[r²SCAN] intermetallic RuIn3 (space group P42/mnm), +3% biaxial strain in the (110) plane: calculated smallest direct gap = 0.460 eV
[GGA-PBEsol] TaLaN2O (space group P21/c): calculated smallest direct gap = 1.450 eV; vs experiment: TaLaN2O (alloy, Imma): band gap = 2.0 eV (optical measurement)
[HSE] Pb2Rb2AsP (space group R3m), on the lattice of Cs2Pb2AsP: calculated smallest direct gap = 0.870 eV, hole mass (harmonic mean over directions) = 0.455 m_e
[DD-RSH-CAM] C2H7ClN4O5 (space group P21/c), at 4 GPa: calculated smallest direct gap = 9.040 eV
[r²SCAN] C6H28N6S6Ge2 (space group P-1): calculated smallest direct gap = 2.997 eV
[r²SCAN] Ga3Al3S6TeSe2 (space group Cm), +3% biaxial strain in the (001) plane: calculated smallest direct gap = 1.130 eV
[vdW-DF-C09] SbPSe4 (space group P-1): calculated smallest direct gap = 1.029 eV
[evGW@r²SCAN] LiNbO3-type TaLiO3: calculated smallest direct gap = 6.161 eV; vs experiment: smallest direct gap = 4.9 eV (298 K)
[evGW0@PBEsol] GaPbBO4 (space group Pnma): calculated smallest direct gap = 4.815 eV
[r²SCANh] PtNa2C6N6 (space group P-31m): calculated smallest direct gap = 6.902 eV
[r²SCAN+D3(BJ)] gallium aluminum sulfide GaAlS3 (space group Cmc21), -2.25% biaxial strain in the (010) plane, other dimensions held: calculated smallest direct gap = 3.188 eV
[HLE17] HAlTeO5 (space group C2/c): calculated smallest direct gap = 2.322 eV
[r²SCAN] Ga3PAs2 (space group I-4m2): calculated smallest direct gap = 1.357 eV
[GGA-PBEsol] CdHgS2 (space group Pna21), +1.5% biaxial strain in the (001) plane, other dimensions held: calculated smallest direct gap = 0.253 eV
[HSE] Sr3GeO (space group Pnma), +2.4% uniaxial strain along [010] (remark: doubtful: the k-mesh, or the interpolation on it, may be too coarse): calculated smallest direct gap = 0.751 eV
[HSE06+D3(BJ)] GaSH (space group P1): calculated smallest direct gap = 3.542 eV